Calculated properties

Lu2Mo3O12 [C2/c] | DFT-r2SCAN | number of 2p electrons per oxygen atom in filled states 4.7 | normalized first moment of the occupied O 2p projected density of states about the VBM -2.19 eV
monoclinic Pd$_2$Sr$_3$Si$_4$ [No. 12] | DFT-r2SCAN | real part of the dielectric function at 633 nm -0.44 | dielectric loss factor ε″ at 633 nm wavelength 12
orthorhombic Fe$_5$Mn$_5$Si$_6$ [No. 38] | DFT-r2SCAN | average partial charge on manganese by Bader partitioning 0.28 e | average partial charge on iron by Bader partitioning 0.22 e | average partial charge on silicon by Bader partitioning -0.42 e
Na2ScMoO4 [P2/m] | r²SCAN+U | magnitude of the Mo quadrupole coupling constant 0.774 MHz | highest pure quadrupole resonance frequency of molybdenum 0.209 MHz
rhombohedral VRbCs$_2$F$_6$ [No. 166] | r²SCAN+U shifted to the HSE06 gap | n$_∞$ 1.50 | electronic part of the relative permittivity (ε$_{el}$) 2.25 | optical constant n at 589 nm 1.51 | Abbe value 82 | absorption threshold for vertical transitions at α = 1 μm⁻¹ 7.38 eV | theoretical absorption onset relative to the band gap 3.70 eV
orthorhombic Au$_4$Mn [No. 71] | DFT-r2SCAN | saturation magnetization 0.58 T | Fermi-level spin polarization 10 %; vs experiment: Au4Mn (tetragonal Ni4Mo-type, I4/m): saturation moment per atom 0.82 μB (4 K, SQUID magnetometry)
hexagonal Al$_3$PdIrNiZr$_3$ [No. 174] | DFT-r2SCAN | mean imaginary part of the interband dielectric function from 800 to 2500 nm 33
rhombohedral KCdN$_3$O$_6$ [No. 146] | r²SCAN shifted to the HSE06 gap | RI at 589 nm (polarization ⊥ c) 1.71 | n$_c$(589 nm) 1.72
trigonal Fr$_2$PoO$_3$ [No. 147] | r²SCAN+rVV10 | distance to the convex hull 0.0 meV atom⁻¹ | density 7.07 g/cm^3 | formation energy E$_f$ calculated with spin–orbit coupling (SOC) -1.336 eV/atom
tetragonal ZnAuPt$_2$ [No. 123] | DFT-r2SCAN | plasma frequency ω$_p$ 7.42 eV | √⟨v_F²⟩ 9.59 ×10⁵ m/s | interconnect figure of merit ρλ 8.93 ×10⁻¹⁶ Ω m² | ω$_p$,min 7.22 eV | maximum Drude plasma frequency 7.52 eV | product of resistivity and electron mean free path along the most favourable axis 8.31 ×10⁻¹⁶ Ω m²
Sr2ZnSbAs [Cmc21] | r²SCAN+rVV10 | VB1–VB2 splitting 0.14 eV
orthorhombic AgLa$_2$C [No. 63] | DFT-r2SCAN | plasma frequency ω$_p$ 3.09 eV | √⟨v_F²⟩ 3.99 ×10⁵ m/s | interconnect figure of merit ρλ 21.5 ×10⁻¹⁶ Ω m² | ω$_p$,min 1.84 eV | maximum Drude plasma frequency 3.77 eV | product of resistivity and electron mean free path along the most favourable axis 14.9 ×10⁻¹⁶ Ω m²
tetragonal Zn$_2$Ag$_2$Sr [No. 139] | DFT-r2SCAN | 11 component of the elastic stiffness tensor in Voigt notation 87.0 GPa | 12 component of the elastic stiffness tensor in Voigt notation 33.6 GPa | 13 component of the elastic stiffness tensor in Voigt notation 53.8 GPa | 33 component of the elastic stiffness tensor in Voigt notation 64.5 GPa | 44 component of the elastic stiffness tensor in Voigt notation 21.2 GPa | 66 component of the elastic stiffness tensor in Voigt notation 6.6 GPa
monoclinic RuK$_3$Rb$_2$O$_6$ [No. 12] | DFT-r2SCAN | energy separation to the next valence band of the same spin 0.55 eV
orthorhombic barium tin oxide (BaSnO$_3$) [No. 62] | r²SCAN with spin–orbit coupling | valence-band spin splitting 0.00 meV | linear-in-k valence-band spin-splitting parameter 0.00 eV Å | spin-orbit-induced spin splitting in the conduction band 0.00 meV | spin-splitting strength α in the conduction band 0.00 eV Å
tetragonal ZrScSb$_2$ [No. 141] | r²SCAN+rVV10 | formation energy -0.93 eV/atom
orthorhombic RhNb$_2$Ta [No. 40] | DFT-r2SCAN | formation energy -0.33 eV/atom
orthorhombic CoTaTi [No. 69] | DFT-r2SCAN | mean Ti Bader volume 11.1 Å^3 | mean Ta Bader volume 18.0 Å^3 | mean Co Bader volume 15.7 Å^3
tetragonal Mn$_5$VNb$_2$B$_2$ [No. 127] | DFT-r2SCAN | magnitude of the V quadrupole coupling constant 1.94 MHz | highest pure quadrupole resonance frequency of vanadium 0.416 MHz | principal component of the electric field gradient at the boron site -0.36 ×10²¹ V/m² | B-site field-gradient asymmetry parameter 0.03 | magnitude of the B quadrupole coupling constant 0.357 MHz | highest pure quadrupole resonance frequency of boron 0.178 MHz
hexagonal AlZnSc [No. 194] | DFT-r2SCAN | R(450 nm) 39 % | R(550 nm) 46 % | R(633 nm) 51 % | R(650 nm) 52 %
tetragonal BiPd$_2$Sc$_2$ [No. 127] | DFT-r2SCAN | bulk modulus B 101 GPa
orthorhombic InIr$_2$Mg$_3$ [No. 65] | DFT-r2SCAN | mean atomic volume 16.5 Å3/atom
tetragonal AlInSc$_6$ [No. 123] | DFT-r2SCAN | electronic density of states at the Fermi level N(E$_F$) 0.67 per eV per atom
tetragonal Ga$_3$Pt$_4$Sr$_2$P [No. 115] | DFT-r2SCAN | average partial charge on strontium by Bader partitioning 1.44 e | average partial charge on platinum by Bader partitioning -1.05 e | average partial charge on gallium by Bader partitioning 0.53 e | average partial charge on phosphorus by Bader partitioning -0.26 e